Simulation summary

Q: What does r²SCAN+U give for Na$_{2}$CoCl$_{4}$ [Pnma]?
A: The average volume per atom is 25 Å³ per atom.

Q: What does r²SCAN give for beta-ZnP$_{2}$O$_{6}$?
A: The average volume per atom is 13 Å³ per atom.
In experiments on it, the volume is 13.17 Å³/atom (293 K, diffraction).

Q: What does r²SCAN give for Ca$_{2}$Pd$_{2}$Ga [C2/c]?
A: The average volume per atom is 21 Å³ per atom.

Q: What does r²SCAN give for Nb$_{2}$GaSb$_{3}$ [P$\bar{4}$m2]?
A: The average volume per atom is 20 Å³ per atom.

Q: What does r²SCAN give for Na$_{3}$HoTm$_{2}$S$_{6}$ [C2/m]?
A: The average volume per atom is 22 Å³ per atom.

Task: estimate the r²SCAN result for LiTl(CO$_{3}$)$_{2}$ [R$\bar{3}$].
Answer: average volume per atom 10 Å³ per atom

Q: What does r²SCAN+U give for LiSrCrF$_{6}$ [P312]?
A: The average volume per atom is 13 Å³ per atom.

Q: What does r²SCAN give for Ca6Ag2In [Immm]?
A: The average volume per atom is 31 Å³ per atom.

Q: What does r²SCAN give for Cs$_{2}$RuO$_{2}$F$_{4}$ [C2/m]?
A: The average volume per atom is 19 Å³ per atom.

Task: estimate the r²SCAN result for Y$_{3}$Rh$_{2}$In [P4/mmm].
Answer: average volume per atom 22 Å³ per atom

Task: estimate the r²SCAN result for Ca$_{2}$Ag$_{2}$Ga$_{3}$ [C2/m].
Answer: average volume per atom 21 Å³ per atom

Q: What does r²SCAN give for K$_{2}$SnSi$_{3}$O$_{9}$ [R3]?
A: The average volume per atom is 15 Å³ per atom.
Experiment gives K2SnSi3O9 (P63/m) a volume of 13.75 Å³/atom (diffraction).